First-principles data

At the SCAN level, NaSbF4 [R-3m] shows a theoretical lowest direct band-gap energy E_dir of 4.053 eV. According to PBEsol, Ge₆Hf₂Ni₃Pt₃Zr₄ [P-4m2] has a theoretical lowest direct band-gap energy E_dir of 0.454 eV. In the lab, AsCu3S4 (Pmn21) shows a smallest direct gap of 1.44 eV (optical and photocurrent spectra). At the PBEsol0 level, enargite (AsCu₃S₄) shows a theoretical lowest direct band-gap energy E_dir of 1.706 eV. According to GFN1-xTB (tight binding), GeSi4C5 [I-4m2] (+2.4% biaxial strain in the (001) plane, other dimensions held) has a theoretical lowest direct band-gap energy E_dir of 2.264 eV. According to PBEsol, HfO₆Pb₂Ti [Fm-3m] (under uniaxial strain of +2.4% in the [110] direction, other dimensions fixed) has a theoretical lowest direct band-gap energy E_dir of 2.310 eV. At the HSE06@PBE level, Cd₂MgTe₃ [P3m1] shows a theoretical lowest direct band-gap energy E_dir of 1.899 eV. At the LAK level, N₅Sc₄Y [R-3m] shows a theoretical lowest direct band-gap energy E_dir of 1.338 eV. In the lab, WS2 (P63/mmc) shows a smallest direct gap of 1.97 eV (roughly, as the A exciton's energy, at an unstated temperature, by spectroscopic ellipsometry, on exfoliated multilayer flakes). According to vdW-DF-cx, tungsten disulfide [P6₃/mmc] has a theoretical lowest direct band-gap energy E_dir of 1.847 eV. At the HSE06@PBE level, Hf₃O₈Zr [Amm2] (applied [010]–[100] shear of +1.12%) shows a theoretical lowest direct band-gap energy E_dir of 6.414 eV. At the GW (G₀W₀@LDA) level, HZO [Cmmm] (4 GPa) shows a theoretical lowest direct band-gap energy E_dir of 5.516 eV. At the PBEsol level, α-boron suboxide (-1.5% uniaxial deformation along [0001]) shows a theoretical lowest direct band-gap energy E_dir of 1.859 eV. At the GW (G₀W₀@PBE) level, As2Te2S [R3m] shows a theoretical lowest direct band-gap energy E_dir of 0.364 eV. When unstrained CdSnO3 (Pnma) is measured, the band gap is 3.0 eV (powder). According to PBEsol, CdSnO3 [C2/m] (+1% biaxial strain in the (010) plane) has a theoretical lowest direct band-gap energy E_dir of 0.382 eV. At the GW (G₀W₀@PBE) level, GeO₄Si [I4₁md] shows a theoretical lowest direct band-gap energy E_dir of 5.057 eV. According to PBEsol, BiK₂S₄Sb [C2/m] has a theoretical lowest direct band-gap energy E_dir of 1.446 eV. According to HSE06@PBE, Ge₂HfN₈Si₃ [Cm] (+2.4% uniaxial deformation along [001]) has a theoretical lowest direct band-gap energy E_dir of 2.695 eV. At the r2SCAN level, potassium hexafluorogermanate [P-3m1] (under uniaxial strain of +1% in the [0001] direction, other dimensions fixed) shows a theoretical lowest direct band-gap energy E_dir of 7.048 eV. According to PBE0, MgSSe₂TeZn₃ [Pm] has a theoretical lowest direct band-gap energy E_dir of 2.314 eV. According to HSE06@PBE, calcium hydride [P4₂/mnm] has a theoretical lowest direct band-gap energy E_dir of 4.119 eV. According to HSE06@PBE, AlInO₃ [R3c] ((11-20)-plane biaxial strain: -0.5%) has a theoretical lowest direct band-gap energy E_dir of 4.053 eV. At the HSEsol level, Cd₂SeTe [R3m] ((0001)-plane biaxial strain: +1.5%) shows a theoretical lowest direct band-gap energy E_dir of 0.996 eV. According to HSE06@PBE, Mg3Zn5O8 [P3m1] has a theoretical lowest direct band-gap energy E_dir of 3.141 eV. At the PBE+D3(BJ) level, InAlAsSb [R3m] (-1.5% uniaxial strain along [0001]) shows a theoretical lowest direct band-gap energy E_dir of 0.200 eV. According to PBE, HfO₈Sn₃ [Fmm2] (3 GPa) has a theoretical lowest direct band-gap energy E_dir of 2.800 eV. In the lab, InP (P63mc) shows a band gap of 1.42 eV (nanostructure, 300 K, photoluminescence). At the GW (G₀W₀@PBE) level, wurtzite indium phosphide ((11-20)-plane biaxial strain: -3%) shows a theoretical lowest direct band-gap energy E_dir of 1.402 eV. At the GW (G₀W₀@PBE) level, Sb2SSeTe [R3m] (+0.75% biaxial strain in the (0001) plane) shows a theoretical lowest direct band-gap energy E_dir of 0.590 eV. At the WC level, Pt₂S₃Tl [P-3m1] ((0001)-plane biaxial strain: +1.5%) shows a theoretical lowest direct band-gap energy E_dir of 0.894 eV. At the PBE level, BeBrI [Ima2] shows a theoretical lowest direct band-gap energy E_dir of 4.512 eV. According to PBEsol, O₆Si₂Zr [C222] (3 GPa) has a theoretical lowest direct band-gap energy E_dir of 5.350 eV. According to PBEsol0, Mg₂STe [P3m1] ((11-20)-plane biaxial strain: -2.4%) has a theoretical lowest direct band-gap energy E_dir of 2.895 eV. At the PBE level, In₃O₆Sc [P-3m1] (+1.6% uniaxial deformation along [11-20]) shows a theoretical lowest direct band-gap energy E_dir of 1.181 eV. According to HSE06, B₂LaS₆Sc [R-3] has a theoretical lowest direct band-gap energy E_dir of 3.195 eV.